{"formula": "barium tin lead oxide (Ba2SnPbO6)", "case": "(100) surface slab, about 9 Å thick", "xc": "HSEsol", "calculated Eg [eV]": 1.70}
{"formula": "platinum nickel sulfide (Pt3NiS4)", "sg": "Pmmm", "case": "(1 1 0) surface, 12.0 Å film", "xc": "PBE", "calculated Eg [eV]": 0.16}
{"formula": "half-Heusler YAuSn(1 1 0)", "sg": "F-43m", "case": "4.7 Å film", "xc": "r2SCAN", "calculated Eg [eV]": 0.42}
{"formula": "SnGe2CSi8", "sg": "Cm", "xc": "PBEsol", "calculated Eg [eV]": 0.00}
{"formula": "BiSb3", "sg": "Fm-3m", "xc": "PBE+D3", "calculated Eg [eV]": 0.00}
{"formula": "rock-salt LiCl", "xc": "HSE06@PBE", "calculated Eg [eV]": 7.88, "lab value": "band gap 9.5 eV (rock-salt, approximate)"}
{"formula": "BiInI2Br4", "sg": "P1", "case": "sheet, 2 layers", "xc": "LDA", "calculated Eg [eV]": 1.91}
{"formula": "hexagonal GaP", "xc": "PBEsol", "calculated Eg [eV]": 1.30, "lab value": "GaP (P63mc): band gap 2.19 eV (nanostructure, film, 10 K, photoluminescence excitation)"}
{"formula": "γ-P3N5(1 0 0)", "sg": "Imm2", "case": "3.9 Å film", "xc": "HSE06", "calculated Eg [eV]": 0.53, "lab value": "P3N5 (amorphous): optical gap 5.1 eV (film, approximate value)"}
{"formula": "GeS", "sg": "R3m", "xc": "HSE06@PBE", "calculated Eg [eV]": 0.57, "lab value": "GeS (Pnma): band gap 1.6 eV"}
{"formula": "AlYO3", "sg": "P3m1", "xc": "PBE", "calculated Eg [eV]": 2.90}
{"formula": "indium telluride (InTe)", "sg": "R3m", "case": "freestanding sheet, 1 layer", "xc": "HSE06", "calculated Eg [eV]": 2.35, "lab value": "InTe (P63/mmc): band gap 1.8 eV (film, 2 layers, scanning tunnelling spectroscopy)"}
{"formula": "In2SiGeO7", "sg": "Imma", "xc": "r2SCAN0", "calculated Eg [eV]": 4.09}
{"formula": "TaSSe", "sg": "P63mc", "case": "freestanding sheet, 2 layers", "xc": "vdW-DF-C09", "calculated Eg [eV]": 0.00, "lab value": "bulk TaSSe (1T, P-3m1): band gap 0 eV (a metal, no gap)"}
{"formula": "InAlSb2", "sg": "Cm", "xc": "LDA", "calculated Eg [eV]": 0.47}
{"formula": "SbBr3", "sg": "C2/m", "xc": "PBE0", "calculated Eg [eV]": 3.50}
{"formula": "NbMo2", "sg": "P-3m1", "case": "(10-10) surface, 3.9 Å film", "xc": "PBEsol", "calculated Eg [eV]": 0.00}
{"formula": "γ-Ge3N4", "sg": "Fd-3m", "xc": "HSE06@PBE", "calculated Eg [eV]": 3.09}
{"formula": "NaCl-type ThS(1 1 0)", "case": "4.0 Å film", "xc": "PBEsol", "calculated Eg [eV]": 0.00, "lab value": "bulk ThS (Fm-3m): band gap 0 eV (a metal, no gap)"}
{"formula": "TiMo", "case": "(010) film, about 12 Å thick ({110} on the underlying cubic axes), with Ta for the outermost Ti", "xc": "optB88-vdW", "calculated Eg [eV]": 0.00}
{"formula": "ordered In0.5Ga0.5Se0.5Te0.5", "sg": "P3m1", "case": "freestanding sheet, 1 layer", "xc": "PBE+D3(BJ)", "calculated Eg [eV]": 1.70}
{"formula": "Co2Si-type Ni2Ge(1 0 0)", "case": "7.7 Å film", "xc": "PBE", "calculated Eg [eV]": 0.00}
{"formula": "gallium aluminum arsenide (GaAl5As6)", "sg": "C2/m", "case": "(1 0 0) surface, 20.0 Å film", "xc": "PBE", "calculated Eg [eV]": 0.00}
{"formula": "L10 NiPt(1 1 0)", "sg": "P4/mmm", "case": "3.8 Å film", "xc": "PBE", "calculated Eg [eV]": 0.00, "lab value": "bulk Pt0.5Ni0.5 (alloy, disordered fcc, Fm-3m): band gap 0 eV (a metal, no gap)"}